Calculated properties

- Ga$_{2}$AsBi(11$\bar{2}$0) surface (space group R3m, no. 160), d$_{slab}$ = 8.5 Å: vdW-DF-cx electron affinity χ 3.71 eV
- rock-salt NbC: PET-OMat-S (machine-learned potential) formation energy from the elements -0.52 eV atom⁻¹ [experimental value: formation enthalpy = -134.9 kJ/mol, or -0.6991 eV/atom (298 K)]
- HfSnS4 (space group Imma), (110) surface, 10.4 Å film: PBE0@PBE calculated band gap 2.71 eV
- WSe$_{2}$, sheet: HSE06@PBE calculated band gap 2.15 eV
- zeta-Nb$_{4}$C$_{3}$(11$\bar{2}$0) surface, d$_{slab}$ = 4.7 Å: PBEsol workfunction 3.77 eV
- AgNO$_{2}$ (space group Imm2, no. 44), sheet, 3-layer slab: LDA electron affinity χ 6.32 eV
- LiPd$_{2}$Sn(110) surface (space group Fm$\bar{3}$m, no. 225), d$_{slab}$ = 6.7 Å: PBE mean nearest-neighbour (NN) spacing 2.655 angstrom, slab thickness between the outermost nuclei 4.747 angstrom, shortest interatomic distance d$_{min}$ 2.526 angstrom
- Mg$_{2}$GeSiN$_{4}$ (space group Pc, no. 7): PBE harmonic average of the effective mass of holes over crystal directions 1.562 m_e
- Pt$_{2}$Si$_{3}$(0001) surface (space group P6$_{3}$/mmc, no. 194), d$_{slab}$ = 6.0 Å: PET-OMat-S (machine-learned potential) surface energy per unit area 1.01 J m⁻²
- LuS, (001) film, t ≈ 11 Å, outermost Lu atoms replaced with Sc: PBE workfunction 2.82 eV
- 1T-TiSe$_{2}$, sheet, 1 ML: LDA workfunction 5.59 eV
- CdSiO$_{3}$ (space group Cm, no. 8): revPBE (remark: doubtful: it relaxed to a cell whose proportions differ from the given one's by over 8%) V/N 12.6 Å3/atom [experimental value: CdSiO3 (P21/c): volume = 12.62 Å³/atom (293 K, diffraction)]